SrCaCdAsP (space group Cmc21) by LAK => mean electron effective mass 0.39 electron masses
VAu3Se4 (space group No. 215) by DFT-PBEsol (remark: doubtful) => static dielectric constant 11.5
ZnLaPO (space group No. 166), -4.5% strain applied along the [11-20] axis by DFT-r2SCAN => energy relative to the unstrained cell 18.35 meV/atom, uniaxial stress, positive in tension -7.085 GPa
Rb4HCl2Br (space group No. 10), [100] axis strained by +1%, remaining dimensions unchanged by vdW-DF3-opt1 => calculated smallest direct gap 3.685 eV
Zn5Se4Te (space group R3m) by r2SCAN-L => formation energy -0.72 eV per atom
MgBaAsBr (space group No. 129) by DFT-HSE06 => calculated smallest direct gap 2.000 eV, hole mass (harmonic mean over directions) 0.909 m_e, shear modulus (Hill average) 16.53 GPa, Young's modulus (Hill average) 42.55 GPa, elastic constant C11 60.90 GPa, elastic constant C12 23.63 GPa
SC16 GaAs (space group Pa-3), +0.75% biaxial strain in the (111) plane by GFN1-xTB (tight binding) (remark: without LO-TO splitting) => highest zone-center phonon frequency 228 cm⁻¹ [experiment: unstrained GaAs (F-43m): highest zone-centre phonon 268.2 cm⁻¹ (far-infrared ellipsometry)]
Nb2Se (space group No. 129) by rev-vdW-DF2 => calculated band gap 0.00 eV
Cd3HgTe4 (space group Amm2) by LDA (VWN) (remark: doubtful: it includes the strain energy of another functional's geometry) => energy of mixing from CdTe and HgTe in the P42/mnm structure 3.294 meV/atom
BaCd2CuO4 (space group Amm2) by DFT-r2SCAN => volume 17.0 Å³ per atom
Ti3WZn2 (space group P4/mmm) by DFT-HSE06 => volume 15.8 Å³ per atom
Zn6S5Te (space group No. 156) by EV93 => mean electron effective mass 0.21 electron masses
CrTa3 (space group No. 123), (100) in-plane biaxial strain of +2%, no out-of-plane cell relaxation by DFT-HSE06 => calculated band gap 0.00 eV
Ga2IrSc (space group No. 63), +3% strain applied along the [010] axis by DFT-r2SCAN => calculated band gap 0.00 eV
MnCu2SiSe4 (space group No. 121), +0.8% (001) biaxial strain by SevenNet-0 (machine-learned potential) (remark: without LO-TO splitting) => highest zone-center phonon frequency 359 cm⁻¹
ZnGeP2 (space group I-42d), on the lattice of ZnGeAs2 by DFT-HSE06 => lowest optical phonon at the zone centre (negative if imaginary) 100.8 cm⁻¹
Ca2AlGeP (space group P21/m) by DFT-r2SCAN => volume 23.8 Å³ per atom
TiFeNiAl (space group F-43m), +1.5% biaxial strain in the (001) plane by DFT-PBEsol (remark: without LO-TO splitting) => highest zone-center phonon frequency 358 cm⁻¹
GaRh2Ti (space group No. 139) by PET-OMat-S (machine-learned potential) => shear modulus (Hill average) 81.65 GPa, Young's modulus (Hill average) 214.8 GPa, elastic constant C11 276.2 GPa, elastic constant C12 148.2 GPa, elastic constant C13 159.0 GPa, elastic constant C33 260.7 GPa
Ni4AuPdRh2Ge4 (space group No. 107) by MACE-MPA-0 (machine-learned potential) => bulk modulus 163 GPa
Ni5Mo (space group No. 65) by optB86b-vdW => calculated band gap 0.00 eV
ordered Ga0.2Al0.8P (space group No. 44) by GFN1-xTB (tight binding) => lowest optical phonon at the zone centre (negative if imaginary) 81.98 cm⁻¹
FeAl3 (space group P42/mnm) by DFT-PBEsol => volume 15.2 Å³ per atom
K2GeSnBi2 (space group P3m1) by DFT-HSE06 => shear modulus (Hill average) 13.79 GPa, Young's modulus (Hill average) 34.41 GPa, elastic constant C11 48.31 GPa, elastic constant C12 15.97 GPa, elastic constant C13 11.84 GPa, elastic constant C33 33.21 GPa
NbTaSn2O7 (space group No. 8), +2% strain applied along the [001] axis by DFT-r2SCAN => lowest optical phonon at the zone centre (negative if imaginary) 60.90 cm⁻¹, mean electronic relative permittivity 5.614, long-wavelength refractive index (mean over directions) 2.369
Cs4CdHgBr2 (space group Amm2) by r2SCAN+SOC => formation energy -1.12 eV per atom
Ba2InBiO6 (space group R-3) by WC => formation energy -2.01 eV per atom
VHf2Si2Ge (space group No. 65) by DFT-r2SCAN => calculated band gap 0.00 eV
Ru3Ni2 (space group No. 166), fixed Ni2Cu3 cell by DFT-PBEsol (remark: without LO-TO splitting) => highest zone-center phonon frequency 336 cm⁻¹
InRhIrTi (space group No. 119) by DFT-PBEsol => formation energy -0.64 eV per atom
Zn4S2SeTe (space group No. 82) by DFT-PBEsol => elastic constant C13 54.41 GPa, elastic constant C33 91.01 GPa, elastic constant C44 41.65 GPa, Poisson's ratio (Hill average) 0.304, longitudinal speed of sound in a polycrystal 4.602 km/s, transverse speed of sound in a polycrystal 2.442 km/s
Hf4N (space group No. 65) by DFT-r2SCAN => volume 18.5 Å³ per atom